At the PBEsol level, AlCoLiNaO4 (space group Cm, no. 8) shows a largest normal-mode wavenumber at the simulation cell's Brillouin-zone center of 641.1 cm^-1, a mixing energy relative to Na2CoAlO4 and Li2CoAlO4 in the C2/m structure of 23.50 meV atom⁻¹ and a hole conductivity effective mass (directional harmonic mean) of 4.856 mₑ.

According to PBE0@PBE, a (100)-oriented surface of Ge5Si (space group I-4m2, no. 119) (film thickness: 6.1 Å, termination: H) has an E_vac − E_CBM of 2.75 eV.

At the rev-vdW-DF2 level, a free-standing 2D crystal of ordered Sn0.5Ge0.5S0.25Se0.75 (space group Pm, no. 6) (1-layer slab) (remark: doubtful) shows a VBM depth below vacuum of 4.93 eV.

According to PBE+D3(BJ), a free-standing 2D crystal of In6Se5S (space group Cm, no. 8) (1-layer slab) (remark: doubtful) has a VBM depth below vacuum of 6.08 eV.

At the PBE level, the (11-20) surface of CoNiCu (space group P3m1) (5.0 Å film) shows a total magnetic moment per atom of 0.82 μ_B/atom.

Experiment gives K3B2Nb3O12 (P-62m) a = 8.779, c = 3.983 Å (diffraction). According to PBE, K3B2Nb3O12 (space group P-62m) has an a-axis lattice constant of 8.893 Å and a c lattice constant of 3.931 Å.

According to PBE, CdGeSn4S3Se3 (space group P2/m, no. 10) has a volume of 25.6 Å^3/atom.

At the PET-OMat-S (machine-learned potential) level, a neutral Se vacancy in Zn2SSe (space group C222) (under +0.75% of biaxial strain in the (110) plane ({100} on the underlying cubic axes), 32-atom cell, from the pure elements) shows a formation enthalpy of 3.34 eV.

According to LDA, a neutral missing Al atom (V_Al) (next to 9 Al and 3 Mo) in Al5Mo (space group R-3c, no. 167) (48-atom supercell, Al-rich conditions) (remark: doubtful: it includes the strain energy of another functional's geometry) has a formation enthalpy of 1.39 eV.

At the MACE-MPA-0+D3(BJ) (machine-learned potential) level, ZnCdMgTe3 (space group P6_3mc, no. 186) shows a formation energy of -0.50 eV atom⁻¹.

According to PBEsol, a (100)-oriented surface of CuZrSiP (space group P4/nmm, no. 129) (7.1 Å thick) has a DOS near EF (about ±0.2 eV) of 0.494 states/eV per atom.

At the PBE level, a free-standing 2D crystal of Ga3TeS2 shows an a-axis lattice constant of 3.821 Å, a lattice parameter b of 10.01 Å, a nearest-neighbor distance averaged over all atoms of 2.426 Å, a geometric thickness (center to center of the outermost atoms) of 5.369 Å and a S–neighbour distance averaged over the 3 closest atoms of 2.396 Å.